Simulation summary

Within DFT-HSE06, a two-dimensional structure of Mo2S2SeTe is found to have a calculated max. energy gap near EF of 1.822 eV and a calculated electronic gap between occupied and empty levels of 1.822 eV.

Ba2HgPSb (P-1) was studied in M05, where its calculated max. energy gap near EF equals 1.773 eV and its calculated electronic gap between occupied and empty levels equals 1.773 eV.

Within DFT-r2SCAN, In4Ga2P3As3 (Pm) is found to have a calculated max. energy gap near EF of 0.501 eV and a calculated electronic gap between occupied and empty levels of 0.501 eV.

A cadmium atom occupying a vanadium lattice site in calcium metavanadate (C2/m) (1 in every 6 substituted) was studied in DFT-r2SCAN, where its calculated max. energy gap near EF equals 1.217 eV and its calculated electronic gap between occupied and empty levels equals 0.140 eV.

Within r2SCAN50, a cadmium atom occupying a zinc lattice site in Tl2ZnSnSe4 (I-42m) (1 in every 4 substituted) is found to have a calculated max. energy gap near EF of 3.121 eV and a calculated electronic gap between occupied and empty levels of 3.121 eV.

Within CAM-B3LYP, a nickel atom occupying a silicon lattice site in tetragonal silicon(IV) sulfide (1 in every 8 substituted) (remark: doubtful) is found to have a calculated max. energy gap near EF of 3.659 eV.

Within DFT-HSE06, a nitrogen atom occupying an oxygen lattice site in K2RuO2F4 (C2/m) (1 in every 8 substituted) (remark: doubtful: the cell isn't fully relaxed) is found to have a calculated max. energy gap near EF of 2.402 eV, a calculated electronic gap between occupied and empty levels of 2.402 eV, a net spin magnetisation per cell of 1 μ_B and a max. atomic spin moment ms of 0.333 μ_B.

VSe (Cmcm) was studied in evGW0@r2SCAN, where its calculated max. energy gap near EF equals 1.803 eV and its calculated electronic gap between occupied and empty levels equals 1.803 eV.

P substituting for Te (5-fold site) in Na2PtTe2 (Cmc21) (1 in 12) was studied in DFT-PBEsol (remark: doubtful: the moment doesn't fit the electron count, so bands are partly filled on this k-mesh), where its calculated max. energy gap near EF equals 0.310 eV and its calculated electronic gap between occupied and empty levels equals 0.000 eV.

Sn substituting for In (site 1 of 2) in In2AlP3 (C2221) (1 in 8) was studied in DFT-HSE06, where its calculated max. energy gap near EF equals 1.448 eV and its calculated electronic gap between occupied and empty levels equals 0.000 eV.

Within DFT-HSE06, hafnium zirconate (I4_1md) is found to have a calculated max. energy gap near EF of 5.935 eV and a calculated electronic gap between occupied and empty levels of 5.935 eV.

Within DFT-HSE06, a sulfur atom occupying a phosphorus lattice site (site 2 of 2) in Ga3Al2P3Sb2 (Cm) (1 in every 9 substituted) is found to have a calculated max. energy gap near EF of 0.669 eV and a calculated electronic gap between occupied and empty levels of 0.000 eV.

W substituting for Si in orthorhombic SiSe2 (Ibam) (1 in 16) was studied in HISS (remark: doubtful), where its calculated max. energy gap near EF equals 1.861 eV. Experiment gives undoped SiSe2 (phase not stated) a band gap of 2.4 eV.

A two-dimensional structure of ZrPtSSe3 was studied in GFN1-xTB (tight binding), where its calculated max. energy gap near EF equals 0.356 eV and its calculated electronic gap between occupied and empty levels equals 0.356 eV.

Within DD-RSH-CAM, a carbon atom occupying an oxygen lattice site (3-fold site) in gadolinium orthoniobate (C2/c) (1 in every 16 substituted) (remark: doubtful: a label or description may not fit the structure that was computed) is found to have a calculated max. energy gap near EF of 3.033 eV and a calculated electronic gap between occupied and empty levels of 3.033 eV. In experiments on undoped GdNbO4 (monoclinic fergusonite, C2/c), the band gap is 4.93 eV (powder, UV-vis diffuse reflectance).

Cd8Se3Te5 (Cm) was studied in HSE12s, where its calculated max. energy gap near EF equals 1.433 eV and its calculated electronic gap between occupied and empty levels equals 1.433 eV.

Within DFT-r2SCAN, a neutral tellurium vacancy defect (site 1 of 6) in HgZnTe2 (P1) (supercell size: 24 atoms) is found to have a calculated max. energy gap near EF of 0.947 eV and a calculated electronic gap between occupied and empty levels of 0.947 eV.

A neutral boron vacancy defect in AlB3N4 (P-43m) (supercell size: 32 atoms) was studied in N12, where its calculated max. energy gap near EF equals 3.029 eV and its calculated electronic gap between occupied and empty levels equals 0.000 eV.

A gold atom occupying a magnesium lattice site in magnesium aluminium oxide (Cmcm) (1 in every 10 substituted) was studied in DSH (remark: doubtful), where its calculated max. energy gap near EF equals 4.913 eV.

A cesium atom occupying a francium lattice site in Fr2HCl (R-3m) (1 in every 14 substituted) was studied in r2SCAN+D3(BJ)-ATM, where its calculated max. energy gap near EF equals 3.156 eV and its calculated electronic gap between occupied and empty levels equals 3.156 eV.

Within DFT-HSE06, a neutral sulfur vacancy defect (site 1 of 2) in Cd5S4Se (R-3m) (supercell size: 30 atoms) is found to have a calculated max. energy gap near EF of 0.256 eV and a calculated electronic gap between occupied and empty levels of 0.000 eV.

A neutral lithium vacancy defect in Li2FeAlO4 (Pmn2_1) (supercell size: 32 atoms) was studied in DFT-HSE06, where its calculated max. energy gap near EF equals 2.692 eV, its calculated electronic gap between occupied and empty levels equals 0.337 eV, its net spin magnetisation per cell equals 19 μ_B and its max. atomic spin moment ms equals 4.117 μ_B.

AgAlSiO4 (I-4) was studied in DFT-r2SCAN, where its calculated max. energy gap near EF equals 2.694 eV and its calculated electronic gap between occupied and empty levels equals 2.694 eV.

Within DFT-HSE06, a silicon atom occupying a phosphorus lattice site (site 2 of 4) in Ga5P4Sb (R3m) (1 in every 16 substituted) is found to have a calculated max. energy gap near EF of 0.756 eV and a calculated electronic gap between occupied and empty levels of 0.000 eV.